Calculated properties

We ran r²SCAN on Fe5Se6 [Pmm2] and found that its magnetic moment is 0.00 μB per atom.
When Cu2MnSiSe4 [Pc] is calculated with r²SCAN+rVV10, the largest atomic moment is 4.22 μB, the magnetisation is 0.00 T and the lead of parallel spins over the best other order is -9 meV per magnetic atom.
We ran r²SCAN on CaCd2 [P6_3/mmc] and found that its density is 5.89 g/cm³, its energy above competing phases is -62 meV/atom, its cohesive energy is 1.78 eV/atom and its states at Fermi level is 0.42 per eV per atom.
When β-diboron trioxide is calculated with GGA-PBE, the density is 3.02 g/cm³ and the cohesive energy is 6.71 eV/atom. Experiment gives it a density of 3.11 g/cm³ (B2O3-II). Experiment gives B2O3 (phase not stated) a cohesive energy of 6.467 eV per atom (heats of formation).
We ran HSE on NaIn3S4 [I422] and found that its calculated band gap is 2.01 eV.
We ran r²SCAN on TmCrO3 [Pnma] (remark: 4f moments left out) and found that its magnetic moment is 0.00 μB per atom.
When EuBeCl4 [I4_1/a] is calculated with r²SCAN, the largest atomic moment is 6.90 μB, the magnetisation is 0.59 T and the lead of parallel spins over the best other order is 0.0 meV per magnetic atom.
When BiFeO3 (bismuth iron oxide) [Pcca] is calculated with r²SCAN+rVV10, the largest atomic moment is 3.60 μB, the magnetisation is 0.00 T and the lead of parallel spins over the best other order is -249.3 meV per magnetic atom. Experimentally, BiFeO3 (R3c) has a saturation magnetisation of 0.0146 T (nanostructure, 300 K, weak ferromagnetism, nanocrystalline film, from hysteresis loop). Experimentally, BiFeO3 (rhombohedrally distorted perovskite, R3c) has an ordered moment of 4.11 μB (single crystal, for Fe).
We ran r²SCAN on Fe3N (triiron nitride) [C222_1] and found that its volume is 10.5 Å³ per atom. Experimentally, Fe3N (P6322) has a volume of 10.58 Å³/atom (diffraction).
When BaPt2Zn3 [Cmcm] is calculated with r²SCAN, the magnetic moment is 0.00 μB per atom.
When Ta7Te4 [Amm2] is calculated with r²SCAN+rVV10, the magnetic moment is 0.00 μB per atom.
We ran r²SCAN+U on La2CuFeO6 [P2_1/c] and found that its density is 6.92 g/cm³ and its energy above competing phases is -4 meV/atom.